formula & symmetry & case & functional & remark & result & expt. \\
\hline
ordered Ba0.4Sr0.4Ca0.2O & Cm & - & PBEsol & - & cell volume per atom 17.7 Å³ per atom & - \\
Ga2C & P-3m1 & - & PBEsol & - & E_form 0.54 eV per atom & - \\
CMo2 & P-3m1 & - & r2SCAN & - & cell volume per atom 12.5 Å³ per atom & - \\
Pd3Zn & P-6m2 & - & PBEsol & - & E_form -0.25 eV per atom & - \\
ZrIr2Ni & P4/mmm & - & PET-OMat-S (machine-learned potential) & - & lowest ω_opt(Γ) (< 0 if imaginary) 124.5 cm⁻¹ & - \\
W2IrRh5 & Amm2 & - & PBEsol & - & E_form -0.32 eV per atom & - \\
NaLiSrSiO4 & I-4 & (001) plane strained biaxially by -2% & LDA & - & ε_∞ (isotropic average) 3.009; directionally averaged long-wavelength refractive index 1.735; birefringence Δn (n_e − n_o) 0.021 & - \\
indium tantalate & Cmmm & - & MACE-MPA-0 (machine-learned potential) & - & cell volume per atom 12.9 Å³ per atom & InTaO4 (P2/c): volume = 11.98 Å³/atom (diffraction) \\
Zr3Te & P4/mmm & - & WC & doubtful & mean Fermi speed 2.881 10⁵ m/s & - \\
BaInGa3 & I-4m2 & (001) plane strained biaxially by +2% & r2SCAN & - & cell volume per atom 24.8 Å³ per atom & - \\
IST & Immm & under an applied pressure of 1 GPa & r2SCAN & - & cell volume per atom 28.8 Å³ per atom & - \\
MgCd6Se6Te & R3m & - & r2SCAN & without LO-TO splitting & ω_max(Γ) 315 cm⁻¹ & - \\
PbGe2Si5 & R3m & - & HSE06 & - & density of states within about 0.2 eV of the Fermi energy 0.047 states/eV per atom & - \\
SiSSe & C2/m & - & r²SCAN+D3(BJ) & - & cell volume per atom 26.2 Å³ per atom & - \\
Cd6SeTe5 & P-4m2 & cell parameters taken from Hg6SeTe5 & B3PW91 & - & calculated electronic band gap 1.74 eV & - \\
Li2MnSnSe4 & I-4 & - & PBEsol & - & CBM effective mass 0.87 m0 & - \\
Na5InO4 & C2/m & - & HSE06 & - & K_0 54 GPa & - \\
MgHg4S5 & R3m & - & r2SCAN & doubtful: the gap is so narrow that the bands may be inverted & CBM effective mass 0.04 m0 & - \\
Mg3Hf2TiIr3Al3 & Imm2 & - & DSH & - & calculated electronic band gap 1.33 eV & - \\
LaHfC & Pmmn & - & PBEsol & - & K_0 48 GPa & - \\
epsilon1-copper germanide & - & - & HSE06 & - & cell volume per atom 12.8 Å³ per atom & - \\
CuAlSiSe4 & I-4 & - & OFR2 & - & E_form -0.57 eV per atom & - \\
BePbCd2S4 & I-42m & - & PET-OMat-S (machine-learned potential) & - & cell volume per atom 24.2 Å³ per atom & - \\
tetragonal silicon disulfide & I-42d & +2.25% [110]/[001] shear strain & optB86b-vdW & - & calculated minimum direct band gap 3.001 eV & - \\
Ga3BP4 & R3m & - & r2SCAN & doubtful & ε_∞ (isotropic average) 9.578; directionally averaged long-wavelength refractive index 3.095 & - \\
In5As3SO2 & Pmm2 & [100] axis strained uniaxially by -1.6% & PET-OMat-S (machine-learned potential) & - & cell volume per atom 27.1 Å³ per atom & - \\
SrTe & P63/mmc & -1.2% uniaxial strain along [11-20] & r2SCAN & - & average Poisson strain 0.313 % & - \\
ZrIrSb & F-43m & - & PBEsol & - & lowest ω_opt(Γ) (< 0 if imaginary) 172.7 cm⁻¹; ε_∞ (isotropic average) 16.05; average lattice thermal conductivity at room temperature 19.82 W/mK; mean κ_lat of the monoisotopic crystal at room temperature 20.46 W/mK; directionally averaged long-wavelength refractive index 4.007; birefringence Δn (n_e − n_o) 0.000 & thermal conductivity = 9.5 W/(m K) (polycrystal, 97% dense, 300 K, laser flash) \\
manganese selenide & Cmc21 & - & PBEsol & - & maximum local spin moment 4.025 Bohr magnetons & - \\
SnGeSeTe & R3m & - & WC & - & CBM effective mass 0.34 m0 & - \\
ordered Sb2Se2Te0.5S0.5 & P2/m & (001) plane strained biaxially by -1% & r²SCAN+D3(BJ) & - & cell volume per atom 27.2 Å³ per atom & - \\
Ta2GeP & Pc & - & r2SCAN & - & E_form -0.51 eV per atom & - \\